{"formula": "Pd3Sb2 (010) surface", "sg": "Ibam", "case": "5.4 Å film", "xc": "r2SCAN+rVV10", "work function [eV]": 4.4}
{"formula": "Al10As8BiP", "sg": "P-4", "xc": "PBEsol0", "calculated band gap [eV]": 2.5}
{"formula": "diarsenic pentasulfide (As2S5)", "sg": "C2/c", "case": "iodine dopant on a sulfur site (site 2 of 3), 1 in 20", "xc": "r2SCAN+D3(BJ)-ATM", "net spin moment of the cell [μB]": 1, "largest spin moment on one atom [μB]": 0.169}
{"formula": "BaCu3In", "sg": "I4mm", "xc": "DFT-PBEsol", "volume [Å³ per atom]": 21}
{"formula": "V8Ni (100) surface", "sg": "I4/mmm", "case": "8.7 Å film", "xc": "DFT-PBEsol", "remark": "doubtful: the cells may be in different spin or electronic states, so their differences needn't come from the stated change", "surface energy [J/m²]": 3.2}
{"formula": "graphite (carbon)", "sg": "P63/mmc", "case": "substitutional aluminum atom (site 1 of 2), 1 in 48", "xc": "PET-OMat-S (machine-learned potential)", "remark": "doubtful: it includes the strain energy of another functional's geometry", "substitution energy [eV]": 7.3}
{"formula": "copper(II) aluminate spinel", "xc": "DFT-HSE06", "largest spin moment on one atom [μB]": 0.823}
{"formula": "Zr4CrZn3 (110) surface", "sg": "P4/mmm", "case": "11.6 Å film", "xc": "DFT-HSE06", "calculated band gap [eV]": 0.0}
{"formula": "MgRuNiAl", "sg": "F-43m", "case": "neutral magnesium-on-nickel antisite, 32-atom cell", "xc": "HSEsol", "density of states within about 0.4 eV of the Fermi level [states/eV per atom]": 0.254}
{"formula": "Ag9ZnIn2", "sg": "P4/mmm", "case": "neutral indium-on-silver antisite (site 3 of 4), 24-atom cell", "xc": "DFT-r2SCAN", "mean outward shift of the defect site's first shell of neighbours [Å]": 0.024, "largest shift of a host atom [Å]": 0.039}
{"formula": "Rb2TeBr3ClI2", "sg": "Cm", "xc": "DFT-r2SCAN", "volume [Å³ per atom]": 38}
{"formula": "UNI", "case": "neutral N vacancy in a sheet, 24-atom cell, from the pure elements", "xc": "PET-OMat-S (machine-learned potential)", "formation energy [eV]": 3.9}
{"formula": "Y2Ni2Sn", "sg": "P4/mbm", "xc": "SevenNet-l3i5 (machine-learned potential)", "bulk modulus [GPa]": 88}
{"formula": "Ba2ThAg2Se5", "sg": "C2/m", "case": "(010) surface, 8.7 Å film", "xc": "MS1", "remark": "doubtful: it includes the strain energy of another functional's geometry", "surface energy [J/m²]": 0.5}
{"formula": "Mg2La2BiSbO", "sg": "Cmcm", "xc": "DFT-r2SCAN", "mean distance from Bi to its 9 nearest neighbours [Å]": 3.200}
{"formula": "LaLuCu2O2Se2", "sg": "P4mm", "case": "phosphorus dopant on a selenium site (site 2 of 2), 1 in 8", "xc": "DFT-r2SCAN", "substitution energy [eV]": 1.0}
{"formula": "VSnS4 (110) surface", "sg": "Imma", "case": "9.8 Å film", "xc": "DFT-r2SCAN", "work function [eV]": 5.9}
{"formula": "TiTaCo3Cu", "sg": "R3m", "xc": "DFT-r2SCAN", "density of states within about 0.4 eV of the Fermi level [states/eV per atom]": 1.225}
{"formula": "A15 V3Pd", "measured": "volume = 14.07 Å³/atom (diffraction)", "xc": "DFT-HSE06", "volume [Å³ per atom]": 13}
{"formula": "TaCu2Al", "sg": "P4mm", "case": "neutral Al vacancy, 32-atom cell, from the pure elements", "xc": "DFT-PBEsol", "formation energy [eV]": 2.9}
{"formula": "Ir3Zn (11-20) surface", "sg": "P-6m2", "case": "6.8 Å film", "xc": "DFT-r2SCAN", "work function [eV]": 4.6}
{"formula": "LaIrRhO6", "sg": "P312", "xc": "SOGGA", "remark": "not the ground state", "density of states within about 0.4 eV of the Fermi level [states/eV per atom]": 0.611, "spin polarisation near the Fermi level [%]": -11.64, "largest spin moment on one atom [μB]": 0.999, "energy of mixing from LaIr2O6 and LaRh2O6 in the P-31m structure [meV/atom]": -16.77}
{"formula": "Ni5Si2", "sg": "P2/m", "xc": "DFT-HSE06", "density of states within about 0.4 eV of the Fermi level [states/eV per atom]": 0.315}
{"formula": "TiTa2NbC4 (100) surface", "sg": "I-4m2", "case": "6.6 Å film", "xc": "rev-vdW-DF2", "calculated band gap [eV]": 0.0}